Simulation summary

As measured, TiO2 (P42/mnm) has a volume of 10.39 Å³/atom (300 K, diffraction).
Task: estimate the rigid-ion Morse (force field) result for TiO2 (P63/mmc).
Answer: V/N 23.3 A^3/atom